DFT results

When CoNiBe2 in Fm-3m is calculated with DFT-r2SCAN, the magnetic moment is 0.00 μB per atom. When orthorhombic MnFeP in Pnma is calculated with DFT-r2SCAN, the ΔHf is -0.50 eV per atom. When CaLa2S4 (calcium lanthanum sulfide) in Cmc21 is calculated with DFT-r2SCAN, the density ρ is 4.01 g/cm³ and the cohesion energy is 5.57 eV per atom. Measurements on CaLa2S4 (Th3P4 type, I-43d) find a density of 4.52 g/cm³ (X-ray). We ran r2SCAN+D4 on SbBrCl4 in Pmmn and found that its density ρ is 2.93 g/cm³ and its formation energy with respect to competing phases is 27 meV atom⁻¹. When Sr6Ni2O9 in I4/m (pH: 7) is calculated with a Pourbaix diagram (r2SCAN+U, with tabulated energies of ions and oxides), the Gibbs free energy relative to the stable Pourbaix phases at 1.23 V and pH 7 is 0.74 eV per atom, the mole fraction of constituent elements other than O and H leached or evolved as gas at 1.23 V, pH 7 is 100 % and the V(O-containing solid products)/V(parent) at pH 7, E = 1.23 V is 0.0. When NaTiO2F in Pnma is calculated with DFT-r2SCAN, the incompressibility is 118 GPa. When VO(BO3) in P3m1 is calculated with DFT-PBE, the density ρ is 1.69 g/cm³, the formation energy with respect to competing phases is 31 meV atom⁻¹ and the cohesion energy is 6.34 eV per atom. When EuMg2Pd in Cmcm is calculated with DFT-PBE, the modulus of elasticity in shear is 22 GPa and the elastic modulus is 56 GPa.